We ran r2SCAN shifted to the HSE06 gap on Ba4ZnTiTa2O12 in P4/mmm, #123 and found that its photon energy at which the direct absorption coefficient reaches 1 μm⁻¹ is 3.87 eV, its computed E_onset − E_g is 1.03 eV, its photon energy at which the direct absorption coefficient reaches 10 μm⁻¹ is 4.33 eV, its α_dir(589 nm) is 0.00 per μm and its ideal solar cell efficiency η (thickness L = 0.5 μm, direct absorption) is 0.3 %.
We ran r2SCAN on Ag7Zn3 in C2/m, #12 and found that its V/N is 16.3 Å³/atom.
When Sr4SnBiO in Cmcm, #63 is calculated with r2SCAN+rVV10, the ⟨V_Bader⟩(Sr) is 20.9 Å³, the ⟨V_Bader⟩(Sn) is 58.3 Å³, the ⟨V_Bader⟩(Bi) is 58.2 Å³ and the ⟨V_Bader⟩(O) is 17.5 Å³.
When ScNiRuSi2 in I-4m2, #119 is calculated with r2SCAN, the spectral extent of optical hyperbolicity is 0.00 eV and the mean imaginary part of the interband dielectric function from 800 to 2500 nm is 32.
When orthorhombic TmFeO3 is calculated with r2SCAN, the Néel temperature T_N with the 4f magnetic moments neglected is 608 K, the mean-field ordering temperature excluding 4f moments is 830 K, the Weiss constant θ without 4f-electron moments is -778 K, the magnon bandwidth is 95 meV and the spin-wave velocity along the fastest direction is 33 km s⁻¹. Measurements on TmFeO3 (Pnma) find a highest magnon energy of 60 meV (roughly, at 7 K, by inelastic neutron scattering, on a single crystal).
When Y2Mn4Co3C3 in C2/c, #15 is calculated with r2SCAN, the Drude plasma frequency is 1.26 eV, the square root of the mean-square Fermi velocity is 1.41 ×10⁵ m/s, the ρ_0 × λ is 50.8 ×10⁻¹⁶ Ω m², the plasma frequency along the direction where it is lowest is 0.88 eV, the plasma frequency along the direction where it is highest is 1.54 eV and the ρλ product along the best axis is 38.3 ×10⁻¹⁶ Ω m².
We ran r2SCAN on Ba2Ni5Ge4 in C2/m, #12 and found that its spectral reflectance R(λ) at 450 nm is 37 %, its spectral reflectance R(λ) at 550 nm is 47 %, its spectral reflectance R(λ) at 633 nm is 50 % and its spectral reflectance R(λ) at 650 nm is 51 %.
We ran r2SCAN on Ti6Bi2As in P-62m, #189 and found that its As 4s PDOS per atom integrated over occupied states is 1.5, its barycentre of the filled part of the As 4s band referenced to the Fermi energy is -12.44 eV, its As 4p PDOS per atom integrated over occupied states is 3.8 and its barycentre of the filled part of the As 4p band referenced to the Fermi energy is -4.64 eV.
We ran r2SCAN+rVV10 on HI2 in C2/m, #12 and found that its zz component of the H electric-field-gradient tensor in its principal axis system is 3.23 ×10²¹ V/m², its η_Q(H) is 0.00, its absolute value of the nuclear quadrupole coupling constant of hydrogen is 0.223 MHz and its highest zero-field quadrupole resonance frequency of the H nuclei is 0.167 MHz.
When Zn(NO3)2 in R3, #146 is calculated with HSE06, the computed energy gap is 3.52 eV.
We ran r2SCAN+U on reppiaite (Mn5V2O8(OH)4) and found that its zz component of the V electric-field-gradient tensor in its principal axis system is -1.08 ×10²¹ V/m², its η_Q(V) is 0.31, its absolute value of the nuclear quadrupole coupling constant of vanadium is 1.36 MHz, its highest zero-field quadrupole resonance frequency of the V nuclei is 0.289 MHz, its zz component of the H electric-field-gradient tensor in its principal axis system is 4.14 ×10²¹ V/m² and its η_Q(H) is 0.01.
We ran r2SCAN+rVV10 on K2NaYBr6 in P21/c and found that its ΔH_f is -2.04 eV/atom.
When RbCaGaF6 in Imma, #74 is calculated with r2SCAN, the distance to the convex hull is 28 meV/atom, the cohesive energy of the solid is 4.62 eV/atom and the theoretical density is 3.69 g/cc.
We ran r2SCAN on LaIrGe2 in Immm, #71 and found that its ⟨V_Bader⟩(La) is 20.9 Å³, its ⟨V_Bader⟩(Ir) is 22.9 Å³ and its ⟨V_Bader⟩(Ge) is 19.1 Å³.
When Cs3CaV2O8 in C2/m, #12 is calculated with HSE06, the computed energy gap is 0.00 eV.
When Ca3Pd12Bi in P4/mmm, #123 is calculated with r2SCAN, the Drude plasma frequency is 3.12 eV, the square root of the mean-square Fermi velocity is 3.20 ×10⁵ m/s, the ρ_0 × λ is 19.9 ×10⁻¹⁶ Ω m², the plasma frequency along the direction where it is lowest is 2.80 eV, the plasma frequency along the direction where it is highest is 3.26 eV and the ρλ product along the best axis is 18.9 ×10⁻¹⁶ Ω m².
We ran r2SCAN on YWO4Br in C2/m, #12 and found that its Y 4d PDOS per atom integrated over occupied states is 1.1, its occupied Y 4d band center relative to the valence band maximum is -4.03 eV, its W 5d PDOS per atom integrated over occupied states is 3.1, its occupied W 5d band center relative to the valence band maximum is -5.53 eV, its O 2p PDOS per atom integrated over occupied states is 4.8 and its occupied O 2p band center relative to the valence band maximum is -4.00 eV.
When CaY2Se2S2 in P2/m, #10 is calculated with r2SCAN+rVV10, the m_e* (DOS) is 0.77 m_0, the N_c at 300 K is 1.7e+19 per cm³, the energy of the next conduction band above the lowest one is 0.38 eV, the hole effective mass m_p* is 1.1 m_0, the hole DOS effective mass is 2.1 m_0 and the effective density of states in the valence band at 300 K is 7.9e+19 per cm³.
We ran r2SCAN shifted to the HSE06 gap on NaLiMgSi in F-43m, #216 and found that its α_dir(589 nm) is 10 per μm and its ideal solar cell efficiency η (thickness L = 0.5 μm, direct absorption) is 2.1 %.
We ran r2SCAN on VW2Mo2 in C2/m, #12 and found that its volume-specific absorption cross-section σ_abs/V of a small sphere in H₂O (400–700 nm) is 10 μm²/μm³ and its volume-specific absorption cross-section σ_abs/V of a small sphere in H₂O (700–1350 nm) is 4.0 μm²/μm³.
When Ba2AuIn3 in Cm, #8 is calculated with r2SCAN (remark: metallic, and in good metals electrons carry most of the heat), the electronic thermal conductivity LσT at 300 K (Wiedemann–Franz) is 5.9 W/(m·K), the K/μ is 2.14, the longitudinal sound velocity is 2.86 km s⁻¹, the transverse wave speed c_T is 1.54 km s⁻¹, the average acoustic velocity is 1.71 km s⁻¹, the T_D is 162 K and the theoretical minimum κ_L is 0.33 W/(m·K).
We ran r2SCAN+rVV10 on CsSmSe4 in P4/nbm, #125 and found that its in-plane electron effective mass m*_ab is 0.35 m_0 and its m_e* along c is 2.4 m_0.
When Ca2NiAsN in P4/mmm, #123 is calculated with r2SCAN, the Drude plasma frequency is 4.64 eV, the square root of the mean-square Fermi velocity is 6.15 ×10⁵ m/s, the ρ_0 × λ is 14.8 ×10⁻¹⁶ Ω m², the plasma frequency along the direction where it is lowest is 1.78 eV, the plasma frequency along the direction where it is highest is 7.64 eV and the ρλ product along the best axis is 5.56 ×10⁻¹⁶ Ω m².
We ran r2SCAN on Ca3Ag4Sn2 in C2/m, #12 and found that its interband imaginary permittivity ε″ at 0.5 eV is 42, its interband imaginary permittivity ε″ at 0.75 eV is 28, its interband imaginary permittivity ε″ at 1 eV is 23, its interband imaginary permittivity ε″ at 1.25 eV is 22, its interband imaginary permittivity ε″ at 1.5 eV is 20 and its interband imaginary permittivity ε″ at 2 eV is 18.
When PtTi3S8 in R-3m is calculated with r2SCAN+rVV10, the energy offset between the first and second valence bands is 0.00 eV.
We ran r2SCAN on Sc5Ni2 in Ibam and found that its Drude plasma frequency is 1.85 eV, its square root of the mean-square Fermi velocity is 1.66 ×10⁵ m/s, its ρ_0 × λ is 26.0 ×10⁻¹⁶ Ω m², its plasma frequency along the direction where it is lowest is 1.47 eV, its plasma frequency along the direction where it is highest is 2.42 eV and its ρλ product along the best axis is 16.2 ×10⁻¹⁶ Ω m².
We ran r2SCAN shifted to the HSE06 gap on Ba2BiGa11O20 in Cm, #8 and found that its RI (long-wavelength limit) is 1.85, its high-frequency dielectric constant ε_∞ is 3.41, its real refractive index (589 nm) is 1.88, its optical birefringence (λ → ∞) is 0.016, its birefringence at 589 nm is 0.016 and its Abbe value is 38.
We ran r2SCAN on HoIr2 in Fd-3m, #227 and found that its ΔH_f is -0.92 eV/atom.
When Sc5Mg2Ni2Pd in P4/mbm is calculated with r2SCAN, the average QTAIM charge of Sc is 1.33 e, the average QTAIM charge of Mg is 0.65 e, the average QTAIM charge of Ni is -2.83 e and the average QTAIM charge of Pd is -2.29 e.
We ran HSE06 on Y3AsTe2 in Immm, #71 and found that its computed band gap with SOC is 0.00 eV.
We ran r2SCAN on Nb2Ir2SnSi in Pm, #6 and found that its ⟨V_Bader⟩(Nb) is 14.3 Å³, its ⟨V_Bader⟩(Ir) is 23.8 Å³, its ⟨V_Bader⟩(Sn) is 19.7 Å³ and its ⟨V_Bader⟩(Si) is 15.6 Å³.
When Sr2InGeS5 in Cmc21 is calculated with r2SCAN, the S 3p PDOS per atom integrated over occupied states is 4.9 and the barycentre of the filled part of the S 3p band referenced to the Fermi energy is -3.81 eV.